alpha-lithium oxide was studied in r2SCAN, where its energy required to separate the solid into free neutral atoms equals 3.98 eV atom⁻¹. When it is measured, the cohesive energy is 3.99 eV per atom (atomization enthalpy at 298 K, from measured heats, thermochemical cycle).

scheelite-type potassium periodate was studied in r2SCAN+D4, where its V/N equals 16.8 Å3/atom. In the lab, it shows a volume of 17.49 Å³/atom (diffraction).

Hg3AsS4Br (space group P6_3mc) was studied in HSE06, where its V/N equals 27.4 Å3/atom.

Within r2SCANh, bismuth oxyselenide (space group I4/mmm) is found to have a heat of formation of -1.01 eV atom⁻¹. In experiments on it, the formation enthalpy is -437.7 kJ/mol, or -0.9072 eV/atom (298 K, temperature dependence of measured decomposition pressure).

Within r2SCAN-L, AsSeI (space group P2_1/c) is found to have a V/N of 32.8 Å3/atom. In the lab, it shows a volume of 30.09 Å³/atom (diffraction).

In4(P2S6)3 (space group P2_1/c) was studied in PBE, where its heat of formation equals -0.37 eV atom⁻¹.

Within HSEsol, K2EuSiSe5 (space group P2_1/c) is found to have a calculated smallest direct gap of 2.13 eV. When K2EuSiSe5 (P21/c) is measured, the band gap is 2.0 eV (monoclinic).

Ag8GeS6 (space group Pna2_1) was studied in LDA (remark: it relaxed far from the starting structure), where its unit-cell parameter a equals 14.713 Å, its lattice parameter b equals 7.243 Å and its c equals 10.357 Å. Experimentally, it has a = 15.147, b = 7.47, c = 10.585 Å (298 K, powder XRD, on the paper's own axes).

Within revPBE, La2Ti2O7 (space group P21) is found to have a static dielectric constant ε0 of 59.9. Experimentally, it has a static permittivity of 50 (ceramic).

Within rVV10, europium hexaboride (space group Pm-3m) is found to have an elastic tensor component C33 of 438 GPa, an elastic tensor component C44 of 66.5 GPa and an elastic tensor component C66 of 66.5 GPa. In experiments on it, the C44 is 60 GPa (single crystal, 200 K, ultrasonic).

AgPd(IO3)3 (space group P-1) (at the r2SCAN geometry) was studied in G0W0@r2SCAN, where its calculated band gap Eg equals 3.49 eV.

Within HSEsol, Ru2MnGe (space group Fm-3m) is found to have a heat of formation of -0.46 eV atom⁻¹.

Within r2SCAN, A15 Mo3Ga is found to have a heat of formation of -0.19 eV atom⁻¹. Measurements on Mo3Ga (Pm-3n) find a formation enthalpy of -66.4 kJ/mol (powder, high-temperature direct synthesis calorimetry).

Li2ZnSnSe4 (space group Pc) was studied in r2SCAN0, where its heat of formation equals -1.03 eV atom⁻¹.

Within r2SCAN, baryte (barium sulfate) is found to have an effective isotropic shear modulus μ of 20.2 GPa, a polycrystalline Young's modulus E of 54.3 GPa, a polycrystalline Poisson's ratio ν of 0.346, an elastic tensor component C11 of 97.1 GPa, an elastic tensor component C12 of 51.8 GPa and an elastic tensor component C13 of 35.1 GPa. Experimentally, BaSO4 (Pnma) has a shear modulus of 23.2 GPa (barite, single crystal, 298 K, isotropic aggregate value), a Young's modulus of 57.8 GPa (barite, polycrystal, natural massive barite) and a Poisson's ratio of 0.31 (barite, isotropic polycrystal average).

Within PBE0, ammonium dihydrogen arsenate (space group I-42d) is found to have a calculated smallest direct gap of 7.19 eV.